| Compound | Space group | System | Functional | Remark | Result | observed |
|---|---|---|---|---|---|---|
| ZrTiV2N4 | P2/m | -1.2% biaxial strain in the (001) plane | MACE-MPA-0 (machine-learned potential) | - | cell volume per atom 9.6 Å3/atom | - |
| Al2 C1 Ge1 Zn1 | P3m1, no. 156 | - | DFT-PBE | - | density of states within about 0.2 eV of the Fermi energy 0.428 states/eV per atom | - |
| O6 Si2 Ti1 | C2, no. 5 | - | HSE03 | - | calculated minimum direct band gap 5.668 eV | - |
| 4H-silicon carbide | P6_3mc, no. 186 | +2% biaxial strain in the (0001) plane | DFT (LDA) | - | cell volume per atom 10.4 Å3/atom | unstrained SiC (27-layer polytype, R3m): volume = 10.34 Å³/atom (diffraction) |
| C4 Ge1 Si4 Sn1 | P3m1, no. 156 | +1.5% biaxial strain in the (0001) plane | DFT (LDA) | doubtful | density of states within about 0.2 eV of the Fermi energy 0.206 states/eV per atom | - |
| EuMnSi | Pnma | - | PBE+U | - | lattice parameter a 5.666 angstrom; b-axis length 4.128 angstrom; lattice parameter c 11.76 angstrom | - |
| brannerite-type cadmium metavanadate | C2/m, no. 12 | +3% biaxial strain in the (010) plane | revPBE | - | hole effective mass mh* harmonically averaged over directions 1.297 m_0 | - |
| VNbN2 | P63/mmc | - | AM05 | doubtful: it includes the strain energy of another functional's geometry | formation energy from the elements -1.16 eV atom⁻¹ | - |
| tungsten diselenide (WSe2) | - | 2D form, -1% biaxial strain in its plane | MACE-MPA-0+D3(BJ) (machine-learned potential) | - | total energy per atom referenced to zero strain 2.763 meV atom⁻¹; average in-plane stress σ2D (+ tensile, − compressive) -1.447 N/m | - |
| niobium molybdenum selenide NbMoSe4 | - | 2D form, +0.75% biaxial strain in its plane | GFN1-xTB (tight binding) | - | density of states within about 0.2 eV of the Fermi energy 0.739 states/eV per atom; total energy per atom referenced to zero strain 0.998 meV atom⁻¹; average in-plane stress σ2D (+ tensile, − compressive) 0.559 N/m | - |
| GaSc3O6 | R-3 | at 12 GPa | hybrid DFT (HSE06) | - | calculated electronic band gap 6.16 eV | - |
| titanium monosilicide (TiSi) | Cmmm, no. 65 | -0.8% biaxial strain in the (010) plane | AM05 | - | density of states within about 0.2 eV of the Fermi energy 0.545 states/eV per atom; total energy per atom referenced to zero strain 1.809 meV atom⁻¹; average in-plane stress (tensile positive) -2.082 GPa | - |
| yttrium lead tantalum oxide YPb2TaO6 | Amm2, no. 38 | +4.5% uniaxial strain along [010], other dimensions held | PET-OMAD-S (machine-learned potential) | without LO-TO splitting | highest optical phonon frequency at Γ 759 cm⁻¹ | - |
| NaSi | C2/c | - | PET-MAD-S 1.6 (machine-learned potential) | - | cell volume per atom 23.4 Å3/atom | volume = 24.23 Å³/atom (293 K, diffraction) |
| lithium gold rhenium oxide LiAuRe2O8 | I-4, no. 82 | - | DFT-PBEsol | - | cell volume per atom 13.1 Å3/atom | - |
| tantalum tungsten molybdenum sulfide Ta2WMoS8 | Pmm2, no. 25 | +2.4% uniaxial strain along [100], other dimensions held | PBE+D3(BJ) | - | density of states within about 0.4 eV of the Fermi energy 0.408 states/eV per atom; total energy per atom referenced to zero strain 6.681 meV atom⁻¹; σ (uniaxial, tension positive) 4.944 GPa | - |
| strontium titanium tin oxide Sr2TiSnO6 | I4/m, no. 87 | -4.5% biaxial strain in the (100) plane | rigid-ion Morse (force field) | doubtful | total energy per atom referenced to zero strain 58.65 meV atom⁻¹; average in-plane stress (tensile positive) -17.58 GPa | - |
| LaCoO3 | Imma | - | DFT-PBE | - | cell volume per atom 11.4 Å3/atom | LaCoO3 (Pm-3m): volume = 11.15 Å³/atom (diffraction) |
| wolframite-type ScNbO4 | P2/c | - | DFT (r2SCAN) | - | cell volume per atom 11.7 Å3/atom | - |
| B3 Ba1 Li1 S6 | Cc, no. 9 | +3% biaxial strain in the (001) plane | DFT-PBE | - | calculated minimum direct band gap 2.901 eV | - |
| zinc-blende aluminium phosphide | F-43m, no. 216 | - | GFN1-xTB (tight binding) | - | Vickers hardness predicted by an empirical model 5.709 GPa; vL (polycrystal) 7.301 km s⁻¹; transverse elastic wave velocity in the polycrystal 4.110 km s⁻¹; θD from elastic constants 489.6 K | Vickers hardness = 9.4 GPa (zincblende), Debye temperature = 687 K (300 K) |
| titanium tantalum niobium carbide TiTa2NbC4 | C2/m, no. 12 | +2% uniaxial strain along [100] | AM05 | - | density of states within about 0.2 eV of the Fermi energy 0.327 states/eV per atom | - |
| TaCrC2 | R-3m | - | WC | - | density of states within about 0.2 eV of the Fermi energy 0.551 states/eV per atom; Fermi velocity averaged over the Fermi surface 3.525 10⁵ m/s; degree of spin polarisation around EF 31.67 %; largest atomic spin magnetic moment 1.601 Bohr magnetons | - |
| cubic germanium monotelluride | - | - | GW (G₀W₀@PBEsol) | - | calculated minimum direct band gap 0.381 eV | - |
| Al1 B3 N4 | Imm2, no. 44 | - | PET-OMat-S+D3(BJ) (machine-learned potential) | - | cell volume per atom 9.7 Å3/atom | - |
| half-Heusler HfCoBi | - | - | MACE-MPA-0 (machine-learned potential) | - | incompressibility 139 GPa | - |
| C5 Si4 Sn1 | P3m1, no. 156 | +1% biaxial strain in the (11-20) plane | MACE-MPA-0+D3(BJ) (machine-learned potential) | - | total energy per atom referenced to zero strain 3.138 meV atom⁻¹; average in-plane stress (tensile positive) 4.355 GPa | - |
| potassium barium iodide KBaI3 | P4/mbm, no. 127 | - | PET-MAD-S 1.6 (machine-learned potential) | - | formation energy from the elements -1.98 eV atom⁻¹ | - |
| calcium copper vanadium oxide CaCuV4O12 | P-1, no. 2 | +1.5% biaxial strain in the (001) plane | DFT-PBE | - | largest atomic spin magnetic moment 0.593 Bohr magnetons; total energy per atom referenced to zero strain 1.011 meV atom⁻¹; average in-plane stress (tensile positive) 1.022 GPa | - |
| beryllium tin arsenide BeSnAs2 | R3m, no. 160 | - | HSE03 | - | calculated electronic band gap 0.48 eV | - |
| Hf2 O8 Si1 Sn1 | I-4m2, no. 119 | - | DFT-PBEsol | without LO-TO splitting | highest optical phonon frequency at Γ 943 cm⁻¹ | - |
| Mo1 S2 Se2 Ta1 | P3m1, no. 156 | at 1.5 GPa | DFT (LDA) | - | density of states within about 0.2 eV of the Fermi energy 0.448 states/eV per atom | - |